First-principles data

[PBEsol] lonsdaleite (C): calculated Eg = 3.05 eV [experiment: C (diamond, Fd-3m): band gap 5.4 eV (300 K)]
[HSE06] Sn4Te4SeS (space group P2/m): calculated Eg = 0.00 eV
[DD-r²SCANH] InSiS3 (space group P-31m), (0001) in-plane biaxial strain of +1%, no out-of-plane cell relaxation: calculated Eg = 2.61 eV
[HSE06] Cu9Pd2Li (space group P-3m1): calculated Eg = 0.00 eV
[rSCAN] CsCl-type RuSi (space group Pm-3m): calculated Eg = 0.00 eV [experiment: RuSi (P213): band gap 0.26 eV (electrical transport)]
[HSE06] CdSiP2 chalcopyrite, +2.4% strain applied along the [110] axis: calculated Eg = 1.85 eV [experiment: unstrained CdSiP2 (I-42d): band gap 2.2 eV]
[r2SCAN] rutile TiO2 (space group P42/mnm): calculated Eg = 2.22 eV [experiment: band gap 3.1 eV (rutile, bulk)]
[HISS] Mo4Nb (space group R-3m), constrained to the VMo4 lattice: calculated Eg = 0.00 eV
[GW (G₀W₀@r²SCAN)] Al4NP3 (space group P-4m2): calculated Eg = 2.09 eV
[BLYP] Ni2LaZnAs2 (space group P-3m1): calculated Eg = 0.00 eV
[TM] MgI2 (space group R-3m): calculated Eg = 3.44 eV
[PBEsol] BaN2 (space group I4/mmm): calculated Eg = 0.00 eV
[SG4] ZnTi4C2S (space group P-6m2), constrained to the V4ZnC2S lattice: calculated Eg = 0.00 eV
[PBEsol] ZnHgMg2S4 (space group P3m1), under an applied pressure of 1 GPa: calculated Eg = 1.14 eV
[DSH] PoAlGaO4 (space group I-4m2): calculated Eg = 3.26 eV
[HSE06+D3(BJ)] α-As2Te3 (space group C2/m), -4.5% uniaxial strain along [001], other dimensions held: calculated Eg = 0.49 eV [experiment: unstrained As2Te3 (C2/m): band gap 1.0 eV (298 K)]